Computed values

compound, space group, system, experiment, method, remark, result
MnTe, Fm-3m, -, "MnTe (F-43m): highest zone-centre phonon 190 cm⁻¹ (film, 17 K, Raman scattering)", GGA-PBE, not the ground state; without LO-TO splitting, highest-frequency Γ mode without LO–TO splitting 144 cm^-1
Rb₂AgSbCl₆, "Fm-3m, no. 225", (111)-plane biaxial strain: -1.2%, -, LDA, -, me* 0.35 mₑ
PtNi₃SiGe₃, "Pm, no. 6", -, -, PET-OMat-S (machine-learned potential), -, lowest zone-center optical phonon frequency (negative if imaginary) 90.52 cm^-1
HfTi₂NiSi₄ (hafnium titanium nickel silicide), "Pm, no. 6", "(100)-plane biaxial strain: +1.5%, cell clamped out of plane", -, r²SCAN, -, nearest-neighbor distance averaged over all atoms 2.432 Å; shortest Ti nearest-neighbour distance 2.598 Å; distance from Ti to its farthest first-shell neighbor 2.773 Å
AuO2, Fd-3m, -, -, r²SCAN, -, calculated energy gap 0.00 eV
Hf₃ZrTiN₅ (hafnium zirconium titanium nitride), "Imm2, no. 44", shear strain of +2.25% between the [010] and [100] directions, -, GGA-PBE, -, density of states within about 0.2 eV of the Fermi energy 0.347 states/eV per atom; strain energy 2.249 meV/atom; shear stress 2.857 GPa
ordered Hf₀.₅Ti₀.₅O₂, "Pnc2, no. 30", -, -, GGA-PBEsol, -, volume 11.1 A^3/atom
NbV₄Si₃ (niobium vanadium silicide), "I4/mcm, no. 140", -, -, rVV10, -, density of states within about 0.4 eV of the Fermi energy 0.761 states/eV per atom
Ga2LuAlO6, R3, -, -, r²SCAN, -, hole eff. mass (directional harmonic avg.) 2.154 mₑ
LiLaV2O7, I-4m2, "+3% uniaxial strain along [110], other dimensions held", -, GGA-PBEsol, doubtful: the gap is so narrow that the bands may be inverted, me* 0.42 mₑ
LuScO₃ (lutetium scandium oxide), "R3m, no. 160", -, -, mBJ, -, hole eff. mass (directional harmonic avg.) 1.125 mₑ
ordered In₀.₅Ga₀.₅Bi, "P3m1, no. 156", -, -, SevenNet-l3i5 (machine-learned potential), -, volume 36.6 A^3/atom
Ge₉Sn₂Si, "Cm, no. 8", "+1.5% strain along [001], no Poisson relaxation", -, LDA, -, density of states within about 0.4 eV of the Fermi energy 0.059 states/eV per atom; strain energy 2.117 meV/atom; axial stress under uniaxial loading (tensile positive) 1.856 GPa
In₄GaAlP₆ (indium gallium aluminum phosphide), "Cm, no. 8", -, -, PET-MAD-S 1.6 (machine-learned potential), -, volume 23.8 A^3/atom
rhombohedral potassium niobium oxide, -, -, KNbO3 (P4mm): volume 12.98 Å³/atom (diffraction), r²SCAN, -, volume 13.0 A^3/atom
SnSi3O8, C2/m, -0.5% biaxial strain in the (100) plane, -, GLLB-SC, -, me* 0.44 mₑ
InAg₇O₄ (indium silver oxide), "R-3m, no. 166", -, -, MACE-MPA-0 (machine-learned potential), doubtful: it relaxed to a cell whose proportions differ from the given one's by over 8%; without LO-TO splitting, highest-frequency Γ mode without LO–TO splitting 491 cm^-1
Na2IrO3, C2/m, -, -, CHGNet 0.3.0 (machine-learned potential), -, volume 11.6 A^3/atom
In₂BP₃, "P3m1, no. 156", -, -, MACE-MPA-0 (machine-learned potential), -, polycrystalline shear modulus in the Voigt-Reuss-Hill approximation 20.16 GPa; Young's modulus (Voigt–Reuss–Hill average) 55.28 GPa; elastic stiffness coefficient c11 88.38 GPa; elastic stiffness coefficient c12 60.43 GPa; elastic stiffness coefficient c13 50.78 GPa; elastic stiffness coefficient c33 156.8 GPa
BiSbSe3, -, "sheet, +1.2% biaxial strain in its plane", -, LDA, without LO-TO splitting, highest-frequency Γ mode without LO–TO splitting 201 cm^-1
paraelectric LN, -, "+3% strain along [1-100], no Poisson relaxation", unstrained LiNbO3 (R3c): optical gap 3.9 eV (single crystal), HSE06@PBE, -, calculated energy gap 4.41 eV
Li₂ZnSnS₄ (lithium zinc tin sulfide), "I-42m, no. 121", -, "Li2ZnSnS4 (Pc): band gap 2.87 eV (powder, diffuse reflectance)", HSE06@PBE, -, "calculated direct gap Eg,dir 2.743 eV"
Ti, Im-3m, -, -, r²SCAN, -, elastic stiffness coefficient c12 81.66 GPa; elastic stiffness coefficient c44 6.86 GPa; maximum local spin moment 1.012 μB
ordered Si₀.₅Ge₀.₅, "Cm, no. 8", P = 0.5 GPa, "Si0.5Ge0.5 (diamond-type random alloy, Fd-3m): highest zone-centre phonon 490 cm⁻¹ (film, 300 K, Raman scattering)", GGA-PBEsol, without LO-TO splitting, highest-frequency Γ mode without LO–TO splitting 479 cm^-1
HfTi3AlN3, P-6m2, -, -, PET-OMat-S (machine-learned potential), -, polycrystalline shear modulus in the Voigt-Reuss-Hill approximation 128.2 GPa; Young's modulus (Voigt–Reuss–Hill average) 312.4 GPa; elastic stiffness coefficient c11 346.1 GPa; elastic stiffness coefficient c12 99.89 GPa; elastic stiffness coefficient c13 105.9 GPa; elastic stiffness coefficient c33 348.1 GPa
Pb₂CGe, "P-4m2, no. 115", shear strain of +2.25% between the [001] and [100] directions, -, r²SCAN, -, density of states within about 0.2 eV of the Fermi energy 0.309 states/eV per atom
rock-salt cadmium(II) selenide, -, -, -, r²SCAN, -, density of states within about 0.2 eV of the Fermi energy 0.174 states/eV per atom; mean magnitude of the group velocity on the Fermi surface 3.131 10⁵ m/s
L12 TiNi₃, "Pm-3m, no. 221", -, -, GGA-PBEsol, -, lowest zone-center optical phonon frequency (negative if imaginary) 204.8 cm^-1
ZnTiCo6C2, P4/mmm, -, -, r²SCAN, doubtful, density of states within about 0.2 eV of the Fermi energy 0.375 states/eV per atom
YLuO₃ (yttrium lutetium oxide), "P3m1, no. 156", under uniaxial strain of +2.4% in the [0001] direction, -, HSE06@PBE, -, calculated energy gap 6.15 eV
Ti₃Cr₃S (titanium chromium sulfide), "Cm, no. 8", (010)-plane biaxial strain: +2.4%, -, LDA, -, a-axis length 4.960 Å; cell parameter along the b axis 7.477 Å; cell length c 5.114 Å; D_calc 5.815 g/cm3; nearest-neighbor distance averaged over all atoms 2.299 Å; shortest Ti nearest-neighbour distance 2.385 Å
CdPbTe₂ (cadmium lead telluride), "R3m, no. 160", -, -, GGA-PBEsol, -, hole eff. mass (directional harmonic avg.) 0.446 mₑ